Computed values

| Compound | Space group | Case | experimental value | Theory | Remark | ΔEf [eV per atom] |
|---|---|---|---|---|---|---|
| tetragonal strontium cobalt iron oxide (Sr3CoFe2O6) | #123 | - | - | DFT-LDA | - | -2.22 |
| Ti2MoN3 | I4/mmm | - | - | DFT (PBEsol) | - | -1.42 |
| Pb4Sb2O | I4/mmm | - | - | LAK | doubtful: it includes the strain energy of another functional's geometry | -0.28 |
| monoclinic Pb3SSe2 | #12 | - | - | SevenNet-0 (machine-learned potential) | - | -0.56 |
| orthorhombic In3P2Sb | #44 | - | - | DFT (PBEsol) | doubtful: it includes the strain energy of another functional's geometry | -0.12 |
| hexagonal Zr2SiO3 | #187 | - | - | DFT (PBE) | - | -1.86 |
| α-gallium(III) oxide | - | - | Ga2O3 (C2/m): formation enthalpy -1080 kJ/mol (298 K) | DFT-LDA | doubtful: it includes the strain energy of another functional's geometry | -2.20 |
| cubic tungsten disilicide | #225 | - | WSi2 (C11 tetragonal, I4/mmm): formation enthalpy -22 kcal/mol, or -0.318 eV/atom | MACE-MPA-0 (machine-learned potential) | - | 0.51 |
| ZrSn2Si3O12 | P1 | - | - | SevenNet-l3i5+D3(BJ) (machine-learned potential) | - | -2.36 |
| monoclinic magnesium titanium sulfide (MgTiS3) | #8 | - | - | r²SCAN+rVV10 | doubtful: it includes the strain energy of another functional's geometry | -1.51 |
| L10 iron palladium | #123 | - | - | DFT (PBEsol) | - | -0.03 |
| rhombohedral CdPbSTe | #160 | - | - | PET-OMat-S (machine-learned potential) | - | -0.40 |
| orthorhombic Hg3SeTe2 | #44 | - | - | MACE-MPA-0 (machine-learned potential) | - | -0.20 |
| K2PbGeO4 | C2 | - | - | SevenNet-0 (machine-learned potential) | - | -1.61 |
| trigonal SnGeS4 | #164 | - | - | PET-OMat-S (machine-learned potential) | doubtful: it includes the strain energy of another functional's geometry | -0.25 |
| monoclinic sodium lanthanum zirconium oxide (NaLaZr2O6) | #8 | - | - | WC | doubtful: it includes the strain energy of another functional's geometry | -3.24 |
| monoclinic hafnium zirconium tantalum selenide (HfZr2TaSe8) | #10 | - | - | PBE+D3(BJ) | - | -1.18 |
| tetragonal Ba2SbTaO6 | #123 | - | - | r2SCAN meta-GGA | - | -2.65 |
| tetragonal ScCuF2Cl2 | #99 | - | - | RPBE | doubtful: it includes the strain energy of another functional's geometry | -2.04 |
| rhombohedral lead cadmium sulfide (PbCd3S4) | #160 | - | - | PET-MAD-S 1.6 (machine-learned potential) | - | -0.72 |
| L12 Pd3Ti | #221 | - | Pd3Ti (P63/mmc): formation enthalpy -0.6737 eV/atom (powder, direct synthesis calorimetry) | DFT (PBEsol) | - | -0.67 |
| Nb3AsP2 | Cm | Cm order with 50% unlike pairs | - | SevenNet-0 (machine-learned potential) | - | -0.84 |
| tetragonal PbGeC2 | #115 | - | - | PET-OMAD-S (machine-learned potential) | - | 1.02 |
| orthorhombic tungsten molybdenum oxide (W2MoO9) | #65 | - | - | DFT (PBEsol) | - | -2.10 |
| CdZnS2 | R3m | - | - | WC | - | -0.70 |
| CuPdNiSn | F-43m | - | - | PW91 | - | -0.18 |
| monoclinic iron palladium nickel boride (Fe2PdNiB4) | #6 | - | - | DFT (PBE) | doubtful: it includes the strain energy of another functional's geometry | -0.13 |
| orthorhombic La2Co3Cu3 intermetallic | #47 | - | - | DFT-LDA | doubtful | 0.24 |
| monoclinic Hg3Cd2ZnS3Te3 | #8 | - | - | PET-OMat-S (machine-learned potential) | - | -0.31 |
| tetragonal NiPtAg2Ru4 intermetallic | #123 | - | - | DFT (PBEsol) | - | 0.64 |
| CsNaSnF6 | P3m1 | - | - | DFT-LDA | - | -2.80 |
| orthorhombic tin gallium oxide (SnGa2O4) | #40 | - | - | DFT-LDA | doubtful: it includes the strain energy of another functional's geometry | -1.85 |